HfTa$_{2}$Nb$_{2}$ (C2/m, no. 12) was studied in mBEEF, where its volume equals 18 Å³/atom.

Within PET-OMAD-S (machine-learned potential), InAlBi$_{2}$ (P-4m2, no. 115) is found to have a volume of 35 Å³/atom.

In$_{2}$AlSb$_{3}$ (I-4m2, no. 119) was studied in PET-OMAD-S (machine-learned potential), where its volume equals 33 Å³/atom.

TiMoInC (P6$_{3}$mc, no. 186) was studied in HSE06, where its volume equals 14 Å³/atom.

RbBeAs (P-6m2, no. 187) was studied in MS2, where its volume equals 24 Å³/atom.

Hf$_{4}$SiGe$_{3}$ (Pm, no. 6) was studied in PET-OMat-S (machine-learned potential), where its volume equals 18 Å³/atom.

Within r2SCAN, NbCoSi (F-43m, no. 216) is found to have a volume of 15 Å³/atom.

lutetium pyrosilicate (Lu$_{2}$Si$_{2}$O$_{7}$) (C2/m, no. 12) was studied in mBEEF, where its volume equals 13 Å³/atom. As measured, it has a volume of 12.51 Å³/atom (293 K, diffraction).

K$_{2}$HfTeO$_{6}$ (Fm-3m, no. 225) ([001] axis strained uniaxially by -2.4%) was studied in r²SCAN+D3(BJ), where its volume equals 13 Å³/atom.

LiSr$_{2}$CuSb$_{2}$ (P-6m2, no. 187) was studied in r2SCAN, where its volume equals 27 Å³/atom.

Within r²SCAN+SOC, Ta$_{3}$Ti$_{3}$CN$_{2}$ (P3m1, no. 156) is found to have a volume of 13 Å³/atom.

ilmenite zinc metastannate was studied in PBEsol, where its volume equals 11 Å³/atom.

Within SevenNet-l3i5 (machine-learned potential), Mg$_{2}$GaSi (Amm2, no. 38) ([100] axis strained uniaxially by -0.75%) is found to have a volume of 20 Å³/atom.

Within SCAN, TiNb$_{2}$ (P6$_{3}$/mmc, no. 194) is found to have a volume of 18 Å³/atom.

Within MS-B86bl, TiCu$_{7}$ (Fm-3m, no. 225) is found to have a volume of 12 Å³/atom.

Within MACE-MPA-0 (machine-learned potential), lanthanum tantalate (LaTaO$_{4}$) (Cmc2$_{1}$, no. 36) is found to have a volume of 14 Å³/atom. Measurements on it find a volume of 13.61 Å³/atom (diffraction).

Within PBEsol, HfTiAu$_{2}$ (P4mm, no. 99) (-1.5% (001) biaxial strain) is found to have a volume of 17 Å³/atom.

LaRuCoB$_{2}$ (I-4m2, no. 119) was studied in r2SCAN, where its volume equals 15 Å³/atom.

Within PET-OMAD-S (machine-learned potential), NaLi3H4 (Pm-3m) is found to have a volume of 10 Å³/atom.

AuZn$_{2}$Al (I-4m2, no. 119) was studied in r2SCAN, where its volume equals 15 Å³/atom.

Within PBEsol, In$_{3}$AlAs$_{3}$Sb (R3m, no. 160) is found to have a volume of 28 Å³/atom.

Within PBEsol, Rb$_{2}$TiBr$_{4}$Cl$_{2}$ (I4/mmm, no. 139) is found to have a volume of 30 Å³/atom.

Cd$_{3}$STe$_{2}$ (Imm2, no. 44) (-3% (001) biaxial strain) was studied in HSE06, where its volume equals 31 Å³/atom.

Zr$_{4}$NiCu (P4/mmm, no. 123) was studied in EAM (force field), where its volume equals 18 Å³/atom.